DFT results

Q: What does r2SCAN give for trigonal SnNa₂F₆ (P3̄1m, #162)?
A: The mean electron mass is 0.66 electron masses.

Task: estimate the r2SCAN result for orthorhombic VSiC₂ (Pmn2₁, #31).
Answer: density 3.921 g/cm³, mean distance to the nearest neighbour 1.895 Å, lattice constant a 3.095 Å, lattice constant b 6.387 Å, lattice constant c 4.415 Å and mean distance from the V site to its 4 nearest neighbours 1.961 Å

Task: estimate the r2SCAN result for Hg2Mg2Se3Te (P-4m2) (remark: doubtful).
Answer: calculated band gap 0.60 eV

Task: estimate the HSE06 result for cubic PtRuZrSc (F4̄3m, #216) (+2% isotropic strain within the (001) plane).
Answer: volume 17.5 Å³ per atom

Task: estimate the PBEsol result for monoclinic Zn₂HgSSe₂ (Cm, #8).
Answer: mean electron mass 0.06 electron masses

Q: What does HSE06 give for orthorhombic Ti₂CN (Pmmn, #59)?
A: The calculated band gap is 0.00 eV.

Task: estimate the PBEsol result for Ga4B2As5Sb (P3m1).
Answer: elastic constant C44 42.16 GPa, Poisson's ratio (Hill average) 0.238, Vickers hardness (empirical estimate) 7.720 GPa, longitudinal speed of sound in a polycrystal 5.222 km/s, transverse speed of sound in a polycrystal 3.063 km/s and elastic Debye temperature 371.0 K

Task: estimate the sX-LDA result for hexagonal Al₂AuAgO₄ (P6̄m2, #187).
Answer: calculated smallest direct gap 3.425 eV

In experiments on unstrained Nb2SnO6 (C2/c), the volume is 12.87 Å³/atom (diffraction).
Q: What does PBEsol give for monoclinic Nb₂SnO₆ (C2/c, #15) (uniaxially strained by -3.6% along [100])?
A: The volume is 12.6 Å³ per atom.

Q: What does r2SCAN give for HgZnSe2 (Cm)?
A: The hole mass (harmonic mean over directions) is 0.111 m_e.

Q: What does HSE06 give for tetragonal NbGaO₄ (I4̄, #82) (remark: doubtful: it includes the strain energy of another functional's geometry)?
A: The energy relative to the C2/m structure is 41.40 meV/atom.

Task: estimate the PET-MAD-S 1.6 (machine-learned potential) result for In2AlN3 (P-3m1) (+2.4% biaxial strain in the (0001) plane).
Answer: volume 11.5 Å³ per atom

Task: estimate the PBEsol result for TiRuCoGa (F-43m) (at 4 GPa).
Answer: volume 12.6 Å³ per atom

Q: What does r2SCAN give for SrMgS4 (I222)?
A: The volume is 22.2 Å³ per atom.

Q: What does HSE06+D3(BJ) give for GeInSbSe (P3m1)?
A: The volume is 27.9 Å³ per atom.

Task: estimate the HSE06 result for tetragonal Au₂CuAsSe₄ (I4̄2m, #121).
Answer: volume 24.3 Å³ per atom